Task: estimate the PET-MAD-S 1.6 (machine-learned potential) result for Cd₂Mg₂STe₃ (No. 6).
Answer: energy of formation -0.85 eV/atom

Q: What does r2SCAN give for α-cristobalite GeO₂ (+1.5% uniaxial strain along [100])?
A: The static permittivity is 5.3.
Experiment gives unstrained GeO2 (P42/mnm) a static permittivity of 14.5 (single crystal, in the basal plane, infrared reflectance).